{"formula": "cubic Nb₆CoPt intermetallic", "sg": "Pm-3", "xc": "SCAN", "magnetic moment per atom [μ_B/atom]": 0.11}
{"formula": "CsVCl3", "sg": "P63/mmc", "case": "+1% biaxial strain in the (0001) plane", "xc": "M06-SX", "remark": "doubtful: the run may have ended in a false, metastable or unconverged electronic or spin state", "magnetic moment per atom [μ_B/atom]": 0.50}
{"formula": "tetragonal uranium gold antimonide (UAuSb₂)", "sg": "P4/nmm", "case": "(001)-plane biaxial strain: +3%, cell clamped out of plane", "xc": "PBEsol", "magnetic moment per atom [μ_B/atom]": 0.00, "experimental value": "unstrained UAuSb2 (P4/nmm): saturation moment per atom 0.2 μB (1.9 K, spontaneous magnetization)"}
{"formula": "monoclinic manganese iron cobalt germanide (MnFe₅CoGe)", "sg": "P2/m", "case": "P2/m site ordering, fraction of unlike pairs = 29%", "xc": "PBEsol", "magnetic moment per atom [μ_B/atom]": 1.70}
{"formula": "tetragonal MnCo₃Pt₂Ni₂ intermetallic", "sg": "P-4m2", "case": "pressure: 12 GPa", "xc": "r²SCAN", "magnetic moment per atom [μ_B/atom]": 1.42}
{"formula": "triclinic Fe₉Al₈In₄ intermetallic", "sg": "P1", "case": "biaxially strained by +2.25% in the (100) plane", "xc": "r²SCAN", "magnetic moment per atom [μ_B/atom]": 0.95}
{"formula": "hexagonal MnAl₆Sn₂ intermetallic", "sg": "P-62m", "xc": "HSE06", "magnetic moment per atom [μ_B/atom]": 0.14}
{"formula": "tetragonal potassium nickel oxide (K₃NiO₂)", "sg": "P4₂/mnm", "xc": "WC", "magnetic moment per atom [μ_B/atom]": 0.17}
{"formula": "tetragonal calcium manganese antimonide (CaMnSb₂)", "sg": "P4/nmm", "case": "biaxially strained by +3% in the (001) plane", "xc": "HSE06", "magnetic moment per atom [μ_B/atom]": 0.00}
{"formula": "Gd2Li2In", "sg": "P4/mbm", "xc": "PBEsol", "magnetic moment per atom [μ_B/atom]": 3.09}
{"formula": "tetragonal Fe₃Co₃Pd₂ intermetallic", "sg": "P4mm", "case": "pressure: 3 GPa", "xc": "TM", "magnetic moment per atom [μ_B/atom]": 1.77}
{"formula": "trigonal rubidium rhenium fluoride (Rb₂ReF₆)", "sg": "P-3m1", "xc": "HSE06", "magnetic moment per atom [μ_B/atom]": 0.33}
{"formula": "cubic Fe₃Sn intermetallic", "sg": "Pm-3n", "xc": "HSE06", "magnetic moment per atom [μ_B/atom]": 2.12, "experimental value": "Fe3Sn (P63/mmc): net moment 1.7 μB/atom (at 2 K, by SQUID magnetometry, on a single crystal)"}
{"formula": "monoclinic hafnium zirconium vanadium telluride (HfZrVTe₆)", "sg": "Cm", "xc": "HSE06", "magnetic moment per atom [μ_B/atom]": 0.20}
{"formula": "cubic FeIrMnGa intermetallic", "sg": "F-43m", "xc": "optB88-vdW", "magnetic moment per atom [μ_B/atom]": 1.50}
{"formula": "tetragonal USiS", "sg": "P4/nmm", "case": "biaxially strained by +2.4% in the (001) plane", "xc": "LDA", "magnetic moment per atom [μ_B/atom]": 0.54}
{"formula": "orthorhombic MnSn₆ intermetallic", "sg": "Cmcm", "xc": "optB86b-vdW", "magnetic moment per atom [μ_B/atom]": 0.46}
{"formula": "orthorhombic manganese boride (MnB₄)", "sg": "Immm", "case": "biaxially strained by +1% in the (001) plane", "xc": "OFR2", "magnetic moment per atom [μ_B/atom]": 0.12}
{"formula": "tetragonal rubidium manganese chloride (Rb₃MnCl₅)", "sg": "I4/mcm", "xc": "HISS", "magnetic moment per atom [μ_B/atom]": 0.56}
{"formula": "tetragonal manganese tin selenide (Mn₂SnSe₄)", "sg": "I-42m", "xc": "MVS", "magnetic moment per atom [μ_B/atom]": 0.00}
{"formula": "trigonal rubidium cobalt bismuth chloride (RbCoBiCl₆)", "sg": "P312", "case": "ferromagnetic (0001) sheets with alternating magnetization", "xc": "r²SCAN", "magnetic moment per atom [μ_B/atom]": 0.00}
{"formula": "cubic MnAl intermetallic", "sg": "Pm-3m", "xc": "r²SCAN", "magnetic moment per atom [μ_B/atom]": 1.66}
{"formula": "orthorhombic vanadium palladium silicide (VPdSi)", "sg": "Pnma", "xc": "r²SCAN", "magnetic moment per atom [μ_B/atom]": 0.36}
{"formula": "hexagonal CeFe₂Al₃ intermetallic", "sg": "P6/mmm", "xc": "LDA", "remark": "not the ground state", "magnetic moment per atom [μ_B/atom]": 0.22}